At the GW (G₀W₀@PBE) level, cubic strontium stannate in Pm-3m, cubic shows a calculated energy band gap of 2.4 eV. Experiment gives SrSnO3 (Pnma) a band gap of 4.16 eV.
At the LDA level, MnFe<sub>2</sub> in C2/m, monoclinic (uniaxial strain ∥ [001]: -1.2%) shows an average DOS within approximately ±0.4 eV of the Fermi level of 1.116 states/eV per atom and a maximum spin magnetic moment on a single atom of 1.784 μB.
At the PW91 level, Rb<sub>4</sub>PtPdF<sub>12</sub> in R-3m, rhombohedral shows a volume of 19 Å³ per atom.
At the rVV10 level, AlB3N4 in C2/m (+1% biaxial strain in the (001) plane, other dimensions held) shows a mean nearest-neighbour distance of 1.509 angstrom, a minimum first-shell distance around N of 1.452 angstrom and a maximum distance from N to its first-shell neighbors of 1.579 angstrom.
At the AM05 level, Mg<sub>2</sub>GeZnO<sub>4</sub> in P4mm, tetragonal shows a calculated min. direct gap of 1.776 eV.
According to HSE06@PBE, a sheet of Ga2SeS (+0.5% biaxial strain in its plane) (remark: doubtful) has an ionization energy of 6.6 eV.
At the PBE level, Sr<sub>3</sub>LaSi<sub>8</sub> in R32, rhombohedral shows an average DOS within approximately ±0.4 eV of the Fermi level of 0.359 states/eV per atom.
At the PBE level, Ba<sub>2</sub>PSbO<sub>6</sub> in Fm-3m, cubic shows an electron effective mass m* of 0.38 m₀.
According to rev-vdW-DF2, TiRu<sub>3</sub>Al<sub>6</sub> in Amm2, orthorhombic (P = 5 GPa) has an average DOS within approximately ±0.2 eV of the Fermi level of 0.406 states/eV per atom.
At the rev-vdW-DF2 level, lead(II) bromide in P-3m1, trigonal shows a volume of 35 Å³ per atom. In the lab, PbBr2 (Pnma) shows a volume of 30.32 Å³/atom (diffraction).
According to TPSS, ordered In<sub>0.5</sub>Al<sub>0.5</sub>Bi in F-43m, cubic (remark: doubtful: it includes the strain energy of another functional's geometry) has an enthalpy of formation of 0.1 eV per atom.
At the PBEsol level, GaAlO<sub>3</sub> in R32, rhombohedral shows a cell length a of 4.896 angstrom, a c lattice constant of 13.23 angstrom, a ρ of 5.246 g/cc, a mean nearest-neighbour distance of 1.898 angstrom, a minimum first-shell distance around Al of 1.875 angstrom and a maximum distance from Al to its first-shell neighbors of 1.983 angstrom.
At the LAK level, Ta<sub>5</sub>VC<sub>4</sub> in P-3m1, trigonal shows an average DOS within approximately ±0.2 eV of the Fermi level of 0.577 states/eV per atom.
According to PBE+D3(BJ), ordered MoS<sub>1.5</sub>Se<sub>0.5</sub> in P3m1, trigonal (uniaxial [1-100] strain of +3.6%, laterally clamped) has an electron effective mass m* of 0.62 m₀.
At the PBE level, RuCoPtCu in P4mm, tetragonal (remark: doubtful) shows a net magnetic moment μ of 0.0 μB/atom.
At the MACE-MPA-0 (machine-learned potential) level, Tl<sub>2</sub>Na<sub>3</sub>Ag<sub>3</sub>Se<sub>4</sub> in Cm, monoclinic shows an isotropic shear modulus μ (Hill approximation) of 5.87 GPa and a modulus of elasticity (Hill average) of 15.87 GPa.
At the PBEsol level, silver indium telluride in R3m, rhombohedral ((11-20)-plane biaxial strain: -0.8%) shows a c lattice constant of 19.18 angstrom, a ρ of 7.499 g/cc, a mean nearest-neighbour distance of 2.845 angstrom, a minimum first-shell distance around Te of 2.759 angstrom, a maximum distance from Te to its first-shell neighbors of 2.970 angstrom and a (11-20) out-of-plane strain of 1.110 %. In the lab, unstrained AgInTe2 (chalcopyrite, I-42d) shows a density of 6.12 g/cm³ (X-ray).
At the PET-MAD-S 1.6 (machine-learned potential) level, Sn<sub>2</sub>Zn<sub>3</sub>SeTe<sub>4</sub> in Cm, monoclinic shows an enthalpy of formation of -0.3 eV per atom.
At the r2SCAN+D3(BJ) level, W<sub>4</sub>S<sub>3</sub>Se<sub>4</sub>Te in Cm, monoclinic (uniaxial strain ∥ [010]: +1.6%) shows a cell length a of 26.71 angstrom, a length of lattice vector b of 3.329 angstrom, a c lattice constant of 5.646 angstrom, a ρ of 8.621 g/cc, a mean nearest-neighbour distance of 2.471 angstrom and a minimum first-shell distance around Te of 2.693 angstrom.
At the GLLB-SC level, α-sodium disulfide ((0001)-plane biaxial strain: +2%) shows a directionally averaged hole effective mass (harmonic mean) of 1.249 m₀.
At the r2SCAN level, WReSe<sub>2</sub>Te<sub>2</sub> in P-6m2, hexagonal (remark: doubtful: it includes the strain energy of another functional's geometry) shows an enthalpy of formation of -0.2 eV per atom.
At the PW91 level, gold shows a volume of 18 Å³ per atom. Experiment gives it a volume of 16.96 Å³/atom (diffraction).
According to PBE0, zirconium orthosilicate in Pmc2<sub>1</sub>, orthorhombic has a calculated energy band gap of 6.9 eV. Measurements on ZrSiO4 (phase not stated) find a band gap of 6.5 eV.
According to Stillinger-Weber (force field), ordered ZnSe<sub>0.75</sub>Te<sub>0.25</sub> in Pmm2, orthorhombic has a volume of 24 Å³ per atom.
At the PBE level, ordered Sn<sub>0.2</sub>Si<sub>0.8</sub>C in R3m, rhombohedral shows a lowest optical phonon frequency at Γ (imaginary shown as negative) of 99.14 cm^-1.
According to PBE+D3(BJ), platinum(IV) sulfide in P-3m1, trigonal has a volume of 17 Å³ per atom. Measurements on it find a volume of 18.26 Å³/atom (diffraction).
According to PET-MAD-S 1.6 (machine-learned potential), PbGe<sub>11</sub> in P3m1, trigonal has a stiffness matrix element C44 of 26.29 GPa.
At the PBE level, ordered CoGe<sub>0.5</sub>Si<sub>0.5</sub> in P4/mmm, tetragonal shows a net magnetic moment μ of 0.2 μB/atom.
At the GFN1-xTB (tight binding) level, wurtzite Si<sub>0.5</sub>Ge<sub>0.5</sub> in P6<sub>3</sub>mc, hexagonal ((0001)-plane biaxial strain: -1.6%) (remark: without LO-TO splitting) shows a highest Γ-point phonon frequency of 350 cm^-1. Experimentally, Si0.5Ge0.5 (diamond-type random alloy, Fd-3m) has a highest zone-centre phonon of 490 cm⁻¹ (film, 300 K, Raman scattering).
At the PBEsol level, Ca<sub>3</sub>SnNb<sub>2</sub>O<sub>9</sub> in P-3m1, trigonal shows a ρ of 4.406 g/cc, a mean nearest-neighbour distance of 2.071 angstrom, a cell length a of 5.591 angstrom, a c lattice constant of 7.920 angstrom and a mean first-shell distance at the Ca site of 2.714 angstrom.
According to PBE, ordered AlP<sub>0.5</sub>As<sub>0.5</sub> in R3m, rhombohedral has an enthalpy of formation of -0.6 eV per atom.
At the PBE+D3(BJ)-ATM level, BaSrHf2O6 in P4/mmm (+2% uniaxial strain along [010]) shows a volume of 15 Å³ per atom.